DFT results

| Formula | Space group | Case | Method | Result | lab value |
|---|---|---|---|---|---|
| CaCu2Si | Pnma, orthorhombic | - | r²SCAN | atomic volume 16.5 Å^3/atom | - |
| Lu3CuO6 | P-1, triclinic | - | r2SCAN+U+rVV10 | magnetic moment 0.00 Bohr magnetons per atom | - |
| rhombohedral BiFeO3 | - | - | HSE06, of the electrons alone, at long wavelengths | refractive index 2.478; birefringence magnitude 0.128 | size of the birefringence 0.34 (at 550 nm, optically negative, 297 K, retardation measured on an oblique cut); BiFeO3 (R3c): refractive index 2.91 (at 1550 nm, 298 K, polycrystalline film, spectroscopic ellipsometry) |
| CsSbF6 | R-3, rhombohedral | - | HSE06 with spin-orbit coupling where it matters, over all directions | electron band mass 0.91 m_0 | - |
| Ti3Pd2 | I4/mmm | start: r²SCAN | G0W0 from r2SCAN | G0W0 electron lifetime at 2 eV 3.3 fs; λ_IMFP of electrons at an energy of 2 eV (G0W0) 0.6 nm; G0W0 quasiparticle lifetime of holes 2 eV below the Fermi level 3.7 fs; inelastic scattering length of holes at 2 eV in the G0W0 approximation 1.8 nm; λ_IMFP of electrons at an energy of 5 eV (G0W0) 0.5 nm | - |
| Ga2S3 | Imm2, orthorhombic | - | a model fitted to full electron-phonon transport (PBEsol, on bands fitted to HSE06's) | maximum n-type power factor (direction-averaged, from a model fitted to full matrix elements) 3.9 μW/(cm K²) | - |
| Ca2CdSb2 | Pnma, orthorhombic | - | r2SCAN's bands fitted to HSE06's (with spin-orbit coupling) | electronic band gap used (HSE06 hybrid functional, spin-orbit effects included) 0.43 eV | - |
| PbZrO4 | P2/c, monoclinic | - | G0W0 from r2SCAN (with r2SCAN's spin-orbit coupling added) | calculated E_g^dir (G0W0+SOC) 3.58 eV; calculated G₀W₀+SOC gap difference E_g(direct) − E_g(fundamental) 0.17 eV | - |